Calculations on trigonal In3Al3N5P (P3m1) (lattice fixed to that of Ga3Al3N5P) with DFT (r2SCAN) yield a density of states within about 0.4 eV of the Fermi level of 0.022 states/eV per atom.

With r2SCAN+rVV10, we obtain for monoclinic GeSn2S3Se3 (Cm) (lattice fixed to that of ZrSn2S3Se3) a mean electron effective mass of 0.42 electron masses.

Calculations on rhombohedral lithium hexachloroniobate (R-3) (under uniaxial strain of -1.6% in the [0001] direction) with DFT-PBEsol yield a volume of 23 Å³ per atom.

Calculations on tetragonal BaBiS2F (P4/nmm) with PBE+D3(BJ) yield a hole mass (harmonic mean over directions) of 0.810 m_e.

With DFT-PBEsol, we obtain for orthorhombic lanthanum aluminate (Imma) (3 GPa) (remark: doubtful) a hole mass (harmonic mean over directions) of 1.536 m_e.

Calculations on orthorhombic Fe2PtNi (Cmmm) with EAM (force field) (remark: without LO-TO splitting) yield a highest zone-center phonon frequency of 270 cm⁻¹.

With SevenNet-0 (machine-learned potential), we obtain for rhombohedral AgNiPCl (R3m) a formation energy of -0.2 eV per atom.

Calculations on cuprite-type silver oxide ((110) plane strained biaxially by +1.6%, remaining dimensions unchanged) with MACE-MPA-0+D3(BJ) (machine-learned potential) yield a lowest optical phonon at the zone centre (negative if imaginary) of 27.97 cm⁻¹.

With PBE0@PBE, we obtain for monoclinic hafnium oxide (P21/c) a computed band gap of 6.6 eV. Experimentally, it has a band gap of 6.0 eV (monoclinic, approximate).

With hybrid DFT (HSE06), we obtain for normal spinel magnesium orthotitanate a computed smallest direct gap of 6.335 eV.

Calculations on monoclinic Sn3PbGe4Si4 (Cm) (under uniaxial strain of +0.5% in the [010] direction) with PET-OMat-S (machine-learned potential) yield a volume of 27 Å³ per atom.

Calculations on GaCdInO4 (R3m) (at 7.5 GPa) with HSE06+D3(BJ)-ATM yield a computed smallest direct gap of 2.414 eV.

Calculations on LaSnPt2 (P4/mmm) with DFT-PBEsol yield a formation energy of -0.7 eV per atom.

With GLLB-SC, we obtain for trigonal In3GaSe3S (P3m1) ((0001) biaxial strain, ε = +0.5%) a hole mass (harmonic mean over directions) of 0.223 m_e.

Calculations on monoclinic In3GaP3Sb (Pm) with DFT (LDA) yield a volume of 26 Å³ per atom.

Calculations on trigonal InGaSSe (P3m1) with PBE+D3(BJ) yield a volume of 25 Å³ per atom.

With PBE+D3(BJ), we obtain for orthorhombic AsTaF8 (Cmmm) (2 GPa) a longest distance from Ta to its first shell of neighbours of 1.952 Å and a change in volume of -10.41 %.

Calculations on tetragonal Ca3Zr2O7 (I4/mmm) with SevenNet-l3i5 (machine-learned potential) yield a formation energy of -3.0 eV per atom.

With rev-vdW-DF2, we obtain for trigonal HfTeSe (P3m1) a volume of 27 Å³ per atom.

With DFT-PBE, we obtain for tetragonal Ca2ZrTiO6 (P4/mmm) a volume of 13 Å³ per atom.

With DFT-PBE, we obtain for cubic TiMoCoNi (F-43m) (lattice fixed to that of TiMoCoAl) a net magnetic moment of 0.2 μB per atom.

With MACE-MPA-0 (machine-learned potential), we obtain for Ge2TiSnO6 (P4mm) a formation energy of -1.8 eV per atom.

With DFT-PBE, we obtain for zincblende iron mononitride (6 GPa) (remark: doubtful) a volume of 9 Å³ per atom. Measurements on FeN (F-43m) at ambient pressure find a volume of 9.99 Å³/atom (diffraction).

With PET-OMAD-S (machine-learned potential), we obtain for orthorhombic La2WO6 (Ccce) a bulk modulus of 35 GPa.